Pt₂LaB (space group P6₂22) by r²SCAN -> average volume per atom 17.7 A^3/atom [expt.: volume 17.38 Å³/atom (diffraction)]
Fe₂GeSi (space group P2₁), double counting: fixed, bands: pbesol, kelvin: 600 by PBEsol+DMFT at 600 K with a fixed double counting, paramagnetic -> DMFT bandgap Eg in the PM phase 0.0 eV, correlation-induced mass enhancement calculated with DMFT 1.81, Sommerfeld parameter γ per f.u. in dynamical mean-field theory (DMFT) 20.9 mJ/(mol K²), largest long-lived local moment of the paramagnet along a single axis from dynamical mean-field theory 0.59 μB, max. local √⟨m_z²⟩ (DMFT) 1.76 μB
LiNbO3-type lead nickelate by HSE06 -> average altermagnetic spin splitting (HSE06) 0.036 eV
CoMoMg (space group F-43m) by r²SCAN -> calculated Eg 0.00 eV
Cu₅OsTi₁₆Te₂ (space group P1) by HSE06+D3 -> net magnetization 0.04 Bohr magnetons per atom
Ni₂CuBiO₆ (space group C2/m) by r²SCAN+U+rVV10 -> net magnetization 0.00 Bohr magnetons per atom
OsTaAs (space group F-43m), (110) slab by r²SCAN -> work function 4.16 eV
Ta₄Ge (space group P2) by r²SCAN -> average volume per atom 17.7 A^3/atom